Computed values

| crystal | symmetry | experiment | functional | ratio of coherences' conductivity κ_C to total lattice thermal conductivity at room temperature (Boltzmann equation, HSE06) [%] | κ_L,max/κ_L,min at room temperature (HSE06, BTE) | lowest directional lattice thermal conductivity at room temperature from the Boltzmann transport equation with HSE06 [W/m-K] | average phonon broadening relative to mode frequency at room temperature from the BTE with the HSE06 hybrid functional [%] | Tr(κ_ph)/3 at room temperature at the HSE06 level [W/m-K] |
|---|---|---|---|---|---|---|---|---|
| monoclinic ordered In0.25Ga0.75N | Cm, #8 | In0.25Ga0.75N (alloy, P63mc): thermal conductivity 2.8 W/(m K) (film, 608 nm, 295 K, time-domain thermoreflectance) | Boltzmann equation in the hybrid HSE06 | 0.00 | 1.38 | 72.19 | 0.30 | 84.0 |